DFT results

[DFT (PBEsol)] Pt6SiSb (space group P4/mmm): E_f = -0.24 eV/atom
[PBEsol+DMFT] Mn3Pt (space group P-4m2): calculated energy band gap = 0.00 eV [observed: Mn3Pt (cubic L1_2, Pm-3m): band gap = 0 eV (metallic, no gap)]
[DFT (r2SCAN)] Mg4Nb2Se9 (space group P63/m): mean atomic volume = 23.9 Å^3/atom
[BEEF-vdW] Co4Ni (space group Immm): total magnetic moment per atom = 1.47 Bohr magnetons per atom
[hybrid DFT (HSE06)] BaPbAl4S8 (space group P422), -3% biaxial strain in the (100) plane: mean atomic volume = 23.6 Å^3/atom
[DFT (r2SCAN)] PbSnTe2 (space group P-1), C2/m order: mean atomic volume = 33.6 Å^3/atom
[HSE06+D3] C7H3F2N (space group P21/m) (remark: doubtful): hole eff. mass (directional harmonic avg.) = 3.207 m_e
[hybrid DFT (HSE06)] Mg7MnO8 (space group P4/mmm), -1% uniaxial strain along [110]: reflectance at 589 nm = 6.143 %, refractive index at a wavelength of 589 nm = 1.659, optical extinction coefficient at a wavelength of 589 nm = 0.000, refractive index at a wavelength of 193 nm = 1.880, optical extinction coefficient at a wavelength of 193 nm = 0.032
[DFT (PBEsol)] AuCd2InSe4 (space group I-42m): polycrystalline shear modulus in the Voigt-Reuss-Hill approximation = 12.95 GPa, Young's modulus E in the Hill approximation = 36.07 GPa, C11 = 67.31 GPa, C12 = 50.74 GPa, C13 = 49.94 GPa, C33 = 66.84 GPa
[rVV10] VTi3S4Te4 (space group P3m1): mean atomic volume = 23.7 Å^3/atom
[SevenNet-l3i5 (machine-learned potential)] CoNiAg2 (space group P-6m2): polycrystalline shear modulus in the Voigt-Reuss-Hill approximation = 41.18 GPa, Young's modulus E in the Hill approximation = 112.4 GPa, C11 = 213.4 GPa, C12 = 140.5 GPa, C13 = 81.94 GPa, C33 = 215.4 GPa
[PET-OMat-S (machine-learned potential)] Mn3FeB3C (space group Pm), +1.6% biaxial strain in the (001) plane: mean atomic volume = 8.3 Å^3/atom